Computed values

ZrTaGe2 (space group Pmmm) by PBE => D_calc 9.554 g/cm³, average nearest-neighbor distance 2.714 Å, length of lattice vector a 3.798 Å, b 3.879 Å, lattice parameter c 4.925 Å, mean distance d_avg of the 4 nearest atoms from the Ge site 2.714 Å
ZnAl2O4 spinel (space group Fd-3m), (001)-plane biaxial strain: +1.5% by PBE => effective mass of electrons 0.33 m₀
CdPbSeTe (space group R3m) by MACE-MPA-0 (machine-learned potential) => bulk elastic modulus 38 GPa
ordered Sn0.5Si0.5O2 (space group Imm2), at a pressure of 7.5 GPa by LDA => effective mass of electrons 0.73 m₀
10H-ZnS, at a pressure of 3 GPa by PET-MAD-S 1.6 (machine-learned potential) => average volume per atom 18.9 A^3/atom [measured: ZnS (10-layer polytype, P63mc) at ambient pressure: volume 19.76 Å³/atom (diffraction)]
AlB5As6 (space group Pm), +2% biaxial strain in the (100) plane by rev-vdW-DF2 => elastic strain energy 10.10 meV per atom, direction-averaged in-plane stress σ_ip (positive for tension) 5.119 GPa
Hf3Si3N8 (space group P-6) by r²SCAN => theoretical E_g 2.79 eV
B2 TiZn, (001)-plane biaxial strain: -0.8% by PBEsol => theoretical E_g 0.00 eV
SnPt2S2Te3Se, 2D slab, uniaxial Δa/a_0 = +2.4%, with a the shortest lattice vector by r²SCAN+rVV10 (remark: doubtful) => ionization potential 5.59 eV
L12 MgAg3 by SCAN => density of states within about 0.2 eV of the Fermi energy 0.272 states/eV per atom, mean magnitude of the group velocity on the Fermi surface 12.77 10⁵ m/s
MgCr4O8 (space group F-43m), spins alternating (001) planes by PBEsol (remark: doubtful: it includes the strain energy of another functional's geometry) => energy difference ΔE relative to the ferromagnetically initialised solution 41.48 meV per Cr atom
CaMnO2 (space group I41/amd) by LDA (remark: doubtful) => harmonic mean of the directional hole effective masses 1.332 m₀
LaGdO2S (space group P3m1), -3% uniaxial strain along [11-20] by MACE-MPA-0 (machine-learned potential) => elastic strain energy 6.765 meV per atom, σ (uniaxial, tension positive) -3.889 GPa
NaSbTe2 (space group R-3m) by r²SCAN => energy relative to the P3m1 phase -121.7 meV per atom
TaNbAsP (space group Pmm2), under uniaxial strain of +0.8% in the [010] direction by PBE => theoretical E_g 0.00 eV
Cu (space group Fm-3m) by GFN1-xTB (tight binding) => modulus of rigidity (Hill average) 18.25 GPa, isotropic Young's modulus in the Voigt–Reuss–Hill (VRH) scheme 50.50 GPa, elastic stiffness coefficient c11 86.93 GPa, elastic stiffness coefficient c12 64.78 GPa, elastic stiffness coefficient c44 25.52 GPa, Hill-averaged Poisson ratio 0.383 [measured: shear modulus 46 GPa (99.90% pure), Young's modulus 130 GPa (fcc), C11 168.3 GPa (single crystal, 298 K), C12 123 GPa (fcc, single crystal, 298 K), C44 75 GPa (from elastic measurements), Poisson's ratio 0.34 (polycrystal, 295 K)]
Au2ZnSiS4 (space group I-42m) by r²SCAN (remark: doubtful) => harmonic mean of the directional hole effective masses 0.342 m₀
NbCu2 (space group P6422) by PBEsol => density of states within about 0.2 eV of the Fermi energy 0.680 states/eV per atom
Ga4Sb2AsP (space group P-42m) by PET-MAD-S 1.6 (machine-learned potential) => elastic stiffness coefficient c44 46.81 GPa, Hill-averaged Poisson ratio 0.241, empirically estimated Vickers hardness 5.496 GPa, longitudinal acoustic velocity (polycrystalline average) 4.528 km/s, speed of sound (shear waves, polycrystal) 2.644 km/s, Debye temperature from elastic constants 298.4 K
Cd5HgS6 (space group P3m1), in the Cd5HgSe6 lattice by PBEsol => lowest zone-center optical phonon frequency (negative if imaginary) 24.20 1/cm
LiAuGa2 (space group Fm-3m) by LDA (remark: without LO-TO splitting) => highest optical phonon frequency at Γ 303 1/cm
ordered InSe0.5S0.5, 2D slab, uniaxial Δa/a_0 = +4.8%, with a the shortest lattice vector by HSE06@PBE (remark: doubtful) => ionization potential 6.52 eV
ZnRuPBi (space group R3m), on the lattice of CdRuPBi by r²SCAN => density of states within about 0.2 eV of the Fermi energy 0.652 states/eV per atom, mean magnitude of the group velocity on the Fermi surface 4.570 10⁵ m/s
Heusler MnFe2Si, under uniaxial strain of +2% in the [111] direction by PET-OMat-S (machine-learned potential) => elastic strain energy 5.126 meV per atom, σ (uniaxial, tension positive) 7.505 GPa
ordered CdS0.5Se0.5 (space group C2/m), (100)-plane biaxial strain: +1.5% by PET-OMat-S (machine-learned potential) => average volume per atom 22.8 A^3/atom
InVO4 (space group Cmmm) by PBE => formation enthalpy -1.83 eV per atom
Ni (space group Fm-3m) by PBEsol => magnetization M 0.62 Bohr magnetons per atom [measured: saturation moment per atom 0.606 μB (extrapolated to 0 K)]
hcp Ru, (10-10)-plane biaxial strain: +1.5% by EAM (force field) => lowest zone-center optical phonon frequency (negative if imaginary) 185.2 1/cm
W4S5Se3 (space group Pm), Pm order with 45% unlike pairs by PBE+D3(BJ) => formation enthalpy -0.80 eV per atom
Al2B2N3Sb (space group P3m1), at a pressure of 10 GPa by PBEsol => average volume per atom 10.5 A^3/atom
ZrSnS4, 2D slab, uniaxial strain of +2% in the sheet plane, transverse to the shortest primitive vector by HSE06 => theoretical smallest direct gap 1.715 eV
Sr3HfTi2O9 (space group P4/mmm), +2% (001) biaxial strain, out-of-plane dimension fixed by HSEsol => theoretical E_g 3.03 eV